Computed values

NiPd3Au3Al intermetallic in C2, monoclinic; SevenNet-0 (machine-learned potential); cell volume per atom 16 Å^3/atom
La3LuCu4Sn2 intermetallic in Amm2, orthorhombic; PET-OMat-S (machine-learned potential); cell volume per atom 23 Å^3/atom
SnPtSSe3 in Pm, monoclinic; HSE06+D3; cell volume per atom 23 Å^3/atom
KCO2H in Cmcm, orthorhombic, -2% biaxial strain parallel to (100); r²SCAN; cell volume per atom 13 Å^3/atom
TiWCo9Cu in R3m; PET-OMat-S (machine-learned potential); cell volume per atom 11 Å^3/atom
LiTaO3 (lithium tantalate) in Pnma, orthorhombic, under 12 GPa; PET-OMat-S (machine-learned potential); cell volume per atom 9 Å^3/atom; vs experiment: LiTaO3 (R3c) at ambient pressure: volume = 10.56 Å³/atom (diffraction)
β-magnesium silicide, ε_[111] = +0.8%, uniaxial; PBEsol+D3(BJ); cell volume per atom 21 Å^3/atom; vs experiment: unstrained Mg2Si (Fm-3m): volume = 21.34 Å³/atom (diffraction)
ZrPt3Se5Te3 in P3m1, trigonal; r2SCAN+rVV10; cell volume per atom 24 Å^3/atom
GaB3N3As in P3m1, trigonal; GFN1-xTB (tight binding); cell volume per atom 9 Å^3/atom
Co7MnNi2 intermetallic in P3m1, trigonal; GGA-PBEsol (remark: doubtful); cell volume per atom 10 Å^3/atom
Mn3FeAl4 intermetallic in P4/mmm, tetragonal; GGA-PBEsol; cell volume per atom 12 Å^3/atom
Cu2CdGeS2Te2 in Fmm2, orthorhombic, ε_[001] = +1.5%, uniaxial; r²SCAN; cell volume per atom 24 Å^3/atom